Calculated properties

1. (010) m-Li2ZrO3 surface, 4.5 Å film: HSE06@PBE ionization energy 5.9 eV
2. tetragonal ordered Sn0.5Ge0.5S2 in I41/a, ultrathin sheet, 3 layers: LDA calculated band gap Eg 1.0 eV
3. trigonal Sn2Pb3Si3 in P3m1: PBE density of electronic states g(E) within roughly 0.4 eV on either side of the Fermi level 0.151 states/eV per atom
4. (0001) trigonal FeCo2 surface in P-3m1, 12.3 Å film: PBE E_vac − EF 5.0 eV
5. Ga2TeSe in P63mc, neutral Se-on-Te antisite, 32-atom cell: LDA calculated maximum gap around the Fermi energy 0.397 eV, calculated E_LUMO − E_HOMO 0.397 eV [lab value: GaTe0.5Se0.5 (alloy, monoclinic, C2/m): band gap = 1.8 eV (nanostructure, photoluminescence)]
6. trigonal SnO2 in P3121: r2SCAN E_form -1.4 eV/atom [lab value: SnO2 (tetragonal, P42/mnm): formation enthalpy = -577.6 kJ/mol (298.15 K)]
7. (110) tetragonal Rb3BrI2 surface in P4/mmm, 9.1 Å film: RPBE+D3 calculated band gap Eg 3.4 eV
8. MoGaAs in Fmm2, Sb substituting for As, under +0.8% of biaxial strain in the (110) plane, 20% Sb: r2SCAN+rVV10 density of electronic states g(E) within roughly 0.4 eV on either side of the Fermi level 0.217 states/eV per atom
9. PtSeTe in P3m1, neutral Te-on-Se antisite, 27-atom cell, from the pure elements: PBE+D3(BJ) formation energy E_f 0.1 eV
10. Cd4Se3Te in Cm: PBE lattice constant a 16.49 angstrom, unit-cell edge length b 4.462 angstrom, c-axis length 7.716 angstrom, mass density 5.387 g/cm³, nearest-neighbor distance averaged over all atoms 2.710 angstrom, Te–neighbour distance averaged over the 4 closest atoms 2.820 angstrom
11. beta-brass (CuZn), Li-on-Zn substitution, 1 in 16: r2SCAN lattice constant a 2.921 angstrom, mean dopant-site bond length (CN = 8) 2.540 angstrom, change in cell volume per atom -0.220 %
12. monoclinic Pb9Cd3Se4S2Te6 in C2/m: PBEsol (remark: doubtful) me* 0.17 m₀
13. trigonal In5GaP6 in P31m: HSE06@PBE calculated band gap Eg 1.3 eV
14. triclinic SiO2 in P1, Bi-on-Si substitution (site 3 of 4), 12.5% Bi: LDA net μ_spin per cell 1 μ_B, highest spin magnetic moment among all atomic sites 0.186 μ_B
15. trigonal YAl3In2N6 in P3m1, O-on-N substitution (site 1 of 6), 1 in 24: MACE-MPA-0 (machine-learned potential) substitution energy -3.0 eV
16. rhombohedral Sb2Se2Te in R3m, ultrathin sheet, 3 layers: HSE06@PBE (remark: doubtful) EA 4.1 eV
17. PdNi3, (110) film, about 8 Å thick ({111} on the underlying cubic axes), with Au for the outermost Pd: PBE calculated band gap Eg 0.0 eV
18. Cd2SSe in P3m1, (11-20) surface, 6.3 Å film: LAK EA 3.8 eV
19. (110) rock salt MgO surface, 7.4 Å film: SevenNet-l3i5 (machine-learned potential) surface energy σ 2.1 J m⁻² [lab value: MgO (Fm-3m): surface energy = 1.2 J/m² (experimental)]
20. rhombohedral ordered In0.8Ga0.2P in R3m: r2SCAN atomic volume 25 Å³ per atom
21. monoclinic Ga3PAs2 in Cm, Ge-on-As substitution (site 1 of 4), 1 in 8: PBE calculated maximum gap around the Fermi energy 0.641 eV, calculated E_LUMO − E_HOMO 0.000 eV
22. HfTi2GeO8 in Cmm2, neutral O vacancy (site 2 of 4), 24-atom cell, from the pure elements: MACE-MPA-0 (machine-learned potential) formation energy E_f 5.1 eV
23. hexagonal Au2InGa2 in P63/mmc, neutral vacancy on the Au sublattice, 30-atom cell, from the pure elements: r2SCAN+D4 formation energy E_f 1.5 eV
24. trigonal ordered Sc0.5Ga0.5N in P3m1: MACE-MPA-0 (machine-learned potential) bulk modulus B 105 GPa